Calculated properties

Cd2Sn2AsSb3 (space group C2) (-1.5% uniaxial strain along [100]) was studied in B3LYP+SOC, where its volume per atom equals 35 Å^3/atom.

rhombohedral AlCZr$_{2}$ (space group R3m) was studied in PBEsol, where its volume per atom equals 17 Å^3/atom.

HgP2 (space group Pna21) (-1.5% uniaxial strain along [001]) was studied in PBEsol, where its volume per atom equals 22 Å^3/atom.

hexagonal Al$_{3}$Ge$_{2}$RhY$_{3}$ (space group P$\bar{6}$2m) was studied in r2SCAN, where its volume per atom equals 20 Å^3/atom.

Within r2SCAN, cubic Lu$_{3}$Ni$_{4}$Sb$_{4}$Y (space group P$\bar{4}$3m) is found to have a volume per atom of 20 Å^3/atom.

monoclinic In$_{2}$Sb$_{2}$Se$_{5}$Te (space group Pm) was studied in BEEF-vdW, where its volume per atom equals 30 Å^3/atom.

rhombohedral PtRh (space group R$\bar{3}$m) was studied in PBEsol, where its volume per atom equals 14 Å^3/atom.

rhombohedral AgI$_{6}$Na$_{2}$Y (space group R3) was studied in LDA, where its volume per atom equals 35 Å^3/atom.

NaCl-type tin(II) selenide was studied in HSE12s, where its volume per atom equals 27 Å^3/atom. Experiment gives SnSe (Fm-3m) a volume of 27.27 Å³/atom (diffraction).

Within r2SCAN, chalcopyrite magnesium silicon phosphide (space group I$\bar{4}$2d) (+2% uniaxial strain along [110]) is found to have a volume per atom of 21 Å^3/atom. When unstrained MgSiP2 (I-42d) is measured, the volume is 20.65 Å³/atom (diffraction).

Within rVV10, orthorhombic BrSTb (space group Pmmn) (remark: not the ground state) is found to have a volume per atom of 29 Å^3/atom.

tetragonal InVO$_{4}$ (indium vanadate) (space group I4$_{1}$/amd) was studied in LDA+U, where its volume per atom equals 12 Å^3/atom. Experimentally, InVO4 (Cmcm) has a volume of 13.53 Å³/atom (diffraction).

Within r2SCAN+D3(BJ)-ATM, scheelite-type strontium molybdate is found to have a volume per atom of 14 Å^3/atom. As measured, SrMoO4 (I41/a) has a volume of 14.59 Å³/atom (diffraction).

orthorhombic IrNiPt$_{2}$Ta$_{2}$Zn$_{2}$ (space group C222) was studied in PBEsol, where its volume per atom equals 14 Å^3/atom.

Within TM, cubic AlCo$_{3}$ (space group Fm$\bar{3}$m) is found to have a volume per atom of 11 Å^3/atom.

rhombohedral Al$_{4}$As$_{2}$PSb (space group R3m) (at 1.5 GPa) was studied in LDA, where its volume per atom equals 23 Å^3/atom.

Within PBEsol, trigonal AgF$_{6}$KPb (space group P312) is found to have a volume per atom of 19 Å^3/atom.

Within r2SCAN+rVV10, monoclinic Pt$_{2}$Se$_{8}$SnTi (space group P2/m) is found to have a volume per atom of 23 Å^3/atom.

tetragonal Co$_{2}$GaY$_{3}$ (space group P4/mmm) (-2.25% biaxial strain in the (001) plane) was studied in HSE06, where its volume per atom equals 21 Å^3/atom.

Within PET-OMat-S (machine-learned potential), rhombohedral CMoNNb (space group R3m) is found to have a volume per atom of 11 Å^3/atom.

Within r2SCAN, LaLuS2 (space group R3m) is found to have a volume per atom of 23 Å^3/atom.

Within MACE-MPA-0 (machine-learned potential), tetragonal BeGe$_{2}$P$_{4}$Sn (space group I$\bar{4}$) is found to have a volume per atom of 21 Å^3/atom.

ZrAlSe (space group P4/nmm) was studied in SevenNet-0 (machine-learned potential), where its volume per atom equals 20 Å^3/atom.

PdCu2 (space group C2/m) was studied in PBEsol, where its volume per atom equals 12 Å^3/atom.

Within vdW-DF2, CsCl-type AgY is found to have a volume per atom of 25 Å^3/atom. Experiment gives it a volume of 23.52 Å³/atom (diffraction).

Within PBEsol, Cu3InGa2Te6 (space group Cm) is found to have a volume per atom of 28 Å^3/atom.

orthorhombic CaRh$_{4}$Sn$_{4}$Sr (space group Cmmm) was studied in r2SCAN+rVV10, where its volume per atom equals 22 Å^3/atom.

Within BEEF-vdW, cubic CuLiPt$_{2}$ (space group Fm$\bar{3}$m) is found to have a volume per atom of 14 Å^3/atom.

Ba3MgTe4 (space group Pm-3m) was studied in LDA, where its volume per atom equals 38 Å^3/atom.

Within SevenNet-0 (machine-learned potential), monoclinic Cr$_{2}$V (space group C2/m) (remark: doubtful: it relaxed to a cell whose proportions differ from the given one's by over 8%) is found to have a volume per atom of 12 Å^3/atom.

monoclinic Mg$_{2}$S$_{3}$SeZn$_{2}$ (space group Pm) (+1.6% uniaxial strain along [010]) was studied in r2SCAN-L, where its volume per atom equals 22 Å^3/atom.

Within r2SCAN, hexagonal AlPd$_{3}$ (space group P6$_{3}$/mmc) is found to have a volume per atom of 15 Å^3/atom.